r²SCAN+rVV10 run on NaNi2BeAs (P4/nmm) finished: cell volume per atom = 13.6 Å3/atom
r2SCAN run on Mn2FeOF5 (P-421m) finished: cell volume per atom = 12.1 Å3/atom
r2SCAN run on RbCd2Bi2 (I4/mmm) finished: cell volume per atom = 33.9 Å3/atom
r2SCAN run on Li3La3Sb4 (I-43d) finished: cell volume per atom = 25.5 Å3/atom
r²SCAN+U+rVV10 run on rhodium(III) oxide hydroxide (Cmc21), treated as non-magnetic finished: cell volume per atom = 9.3 Å3/atom
r²SCAN+rVV10 run on Na2BiSb (P212121) finished: cell volume per atom = 31.0 Å3/atom
r²SCAN+rVV10 run on ThTiF8 (Pm) finished: cell volume per atom = 15.2 Å3/atom
r²SCAN+rVV10 run on YMn4Ga2Ge2 (I4/mmm) finished: cell volume per atom = 16.0 Å3/atom
r2SCAN run on BaSc2OF6 (Pm) finished: cell volume per atom = 14.1 Å3/atom
r²SCAN+rVV10 run on TlY5Se8 (I-4) finished: cell volume per atom = 24.2 Å3/atom
r2SCAN run on LaCuS2 (P21/c) finished: cell volume per atom = 20.8 Å3/atom [experiment: volume 20.70 Å³/atom (diffraction)]
PBE run on MnCuZn (I4mm) finished: cell volume per atom = 13.2 Å3/atom
r2SCAN run on KBiP2O7 (P1) finished: cell volume per atom = 15.5 Å3/atom
PBE run on Tm2YScO6 (P-1) finished: cell volume per atom = 13.9 Å3/atom
r2SCAN run on BaSr(CO3)2 (R-3c) finished: cell volume per atom = 15.5 Å3/atom
r²SCAN+U run on Cs2CrTiCl6 (C2/m) finished: cell volume per atom = 28.9 Å3/atom
r²SCAN+rVV10 run on LaNi12Be (Fm-3c) finished: cell volume per atom = 12.0 Å3/atom
r2SCAN run on RbLiPt (P4/nmm) finished: cell volume per atom = 25.2 Å3/atom
r²SCAN+D4 run on N2S3O (P21) finished: cell volume per atom = 19.1 Å3/atom
r²SCAN+U run on Fe2CrO3F3 (P-1) finished: cell volume per atom = 11.4 Å3/atom
r2SCAN run on LiPbBO3 (P-1) finished: cell volume per atom = 14.7 Å3/atom
r2SCAN run on Co4RhH (I4/m) finished: cell volume per atom = 10.1 Å3/atom
r2SCAN run on SrCd2Ga2 (I4/mmm) finished: cell volume per atom = 23.4 Å3/atom
PBE run on orthorhombic calcium zirconium trioxide finished: cell volume per atom = 13.1 Å3/atom [experiment: volume 12.87 Å³/atom (diffraction)]